Compound	Space group	Theory	Result	observed
Ru6Al5Si	Cmmm	DFT-r2SCAN	ωp 6.58 eV; root mean square (RMS) electron velocity on the Fermi surface 5.55 ×10⁵ m/s; product of resistivity and mean free path 7.21 ×10⁻¹⁶ Ω m²; ħω_p,min 5.95 eV; largest principal value of ωp 6.97 eV; ρ0λ along the best axis 6.54 ×10⁻¹⁶ Ω m²	-
α-cesium lead iodide	-	r²SCAN+rVV10	normalized first moment of the occupied I 5p projected density of states about the VBM -2.00 eV	-
LiTlMnBr4	I-4	r²SCAN+U+rVV10 shifted to the HSE06 gap	ordinary refractive index at 589 nm 1.96; index of refraction for c-polarized light (589 nm) 1.89	-
Tc2As3	P-1	DFT-r2SCAN	volume per atom 17 Å3/atom	volume 16.36 Å³/atom (diffraction)
AuSn3P2	I4/mmm	DFT-r2SCAN	resistivity–mean free path product along the worst axis 14.4 ×10⁻¹⁶ Ω m²	-
Y8Ge3Te5	R-3m	r²SCAN+rVV10	color coordinate L* 65; a* coordinate in CIELAB color space 2; b* value 4; C* 5	-
calcium antimonide	P-3m1	r²SCAN+rVV10	Sb 5s orbital occupancy per atom 1.8; normalized first moment of the occupied Sb 5s projected density of states about the VBM -8.56 eV; Sb 5p orbital occupancy per atom 5.0; normalized first moment of the occupied Sb 5p projected density of states about the VBM -1.67 eV	-
BaLa2CuS5	I4/mcm	DFT-r2SCAN	logarithmic volume derivative of the magnetic moment 1.66; bulk modulus 62.6 GPa	-
Ti3PdIn4	P4/mmm	DFT-r2SCAN	ωp 3.02 eV; root mean square (RMS) electron velocity on the Fermi surface 3.52 ×10⁵ m/s; product of resistivity and mean free path 20.2 ×10⁻¹⁶ Ω m²; ħω_p,min 2.70 eV; largest principal value of ωp 3.16 eV; ρ0λ along the best axis 18.1 ×10⁻¹⁶ Ω m²	-
iodine	Immm	r²SCAN+rVV10	I 5p projected DOS at the Fermi level (states/eV per I atom) 0.46	-
Cs3WF7	P4/mbm	r²SCAN+U	Bader volume averaged over Cs sites 35.4 Å3; Bader volume averaged over W sites 11.4 Å3; Bader volume averaged over F sites 16.4 Å3	-
NaCaTaO4	Cmcm	DFT-r2SCAN	electron DOS mass mde 0.54 m0; effective conduction band density of states (300 K) 1e+19 cm^-3; energy separation to the next conduction band 1.23 eV; effective mass of holes 2.4 m0; valence band DOS mass 3.9 m0; effective density of states in the valence band at 300 K 1.9e+20 cm^-3	-